Calculated properties

When RhCo$_3$ (space group #187) is calculated with SevenNet-0 (machine-learned potential), the volume per atom is 12 Å³ per atom.
When a neutral Bi vacancy in ScBiAl2O6 (space group R3) (40-atom cell) is calculated with LAK, the theoretical largest energy gap near the Fermi level is 4.149 eV and the theoretical occupied-unoccupied gap is 0.000 eV.
When a Cu$_\text{Pd}$ center in PdCo$_2$Si$_6$ (space group #164) (1 in 4) is calculated with DFT-r2SCAN, the a-axis lattice constant is 3.823 angstrom, the lattice constant c is 9.484 angstrom, the ⟨d⟩ from the doped site to its 8 NNs is 2.385 angstrom and the change in cell volume per atom is -1.316 %.
When the (11-20) face of wurtzite indium phosphide (8.4 Å film) is calculated with DFT-PBE, the CBM depth below vacuum is 4.0 eV. In the lab, InP (F-43m) shows an electron affinity of 4.4 eV (approximate value).
When the (010) surface of PdNiTe4 (space group C2/m) (4.0 Å film) is calculated with DFT-PBE, the WF is 4.3 eV.
We ran DFT-r2SCAN on La substituting for Ba in orthorhombic BaCl2 (space group Pnma) (25% La) and found that its theoretical largest energy gap near the Fermi level is 4.752 eV and its theoretical occupied-unoccupied gap is 0.000 eV.
We ran DFT (LDA) on Sb substituting for Sn in SnMoS2Se2 (space group P3m1) (1 in 4) and found that its substitutional energy is 0.3 eV.
We ran DFT-PBEsol on a (110) film of CaTe (about 9 Å thick, with Cd for the outermost Ca) and found that its ionization potential is 5.4 eV.
When a neutral In-on-Se antisite in beta-InSe (space group P63/mmc) (32-atom cell) is calculated with PBE+D3 (remark: doubtful: the moment doesn't fit the electron count, so bands are partly filled on this k-mesh), the total magnetization of the cell is 0.548 μB and the largest atomic spin magnetic moment is 0.141 μB.
We ran DFT-PBE on Ni$_2$In$_3$ (space group #164) and found that its volume per atom is 18 Å³ per atom. In the lab, it shows a volume of 17.65 Å³/atom (diffraction).
We ran DFT-PBE on the (110) face of CsCl-type SiCo (5.9 Å film) (remark: doubtful) and found that its electronic density of states near the Fermi level (within about 0.2 eV) is 0.606 states/eV per atom and its largest atomic spin magnetic moment is 0.291 μB.
When the (10-10) face of InScO$_3$ (space group #194) (9.0 Å film) is calculated with DFT (LDA) (remark: doubtful: it includes the strain energy of another functional's geometry), the surface formation energy is 1.4 J/m2.
We ran GFN1-xTB (tight binding) on Si$_2$SnGe (space group #115) and found that its θ$_D$ from elastic constants is 305.0 K.
When a neutral Si vacancy (8-fold site) in TiTaSiGe (space group Pmm2) (32-atom cell, from the pure elements) is calculated with PET-OMat-S (machine-learned potential), the defect formation energy is 2.1 eV.
We ran DFT-PBE on a (100) slab of tetragonal RuHfSr$_2$O$_6$ (space group #87) (d$_{slab}$ = 5.7 Å) and found that its ionization potential is 4.0 eV.
When Hf2SSe2Te (space group P3m1) (under +1.2% of biaxial strain in the (0001) plane (on the ordered crystal's own axes)) is calculated with PBE+D3(BJ), the a-axis lattice constant is 3.755 angstrom and the lattice constant c is 12.28 angstrom.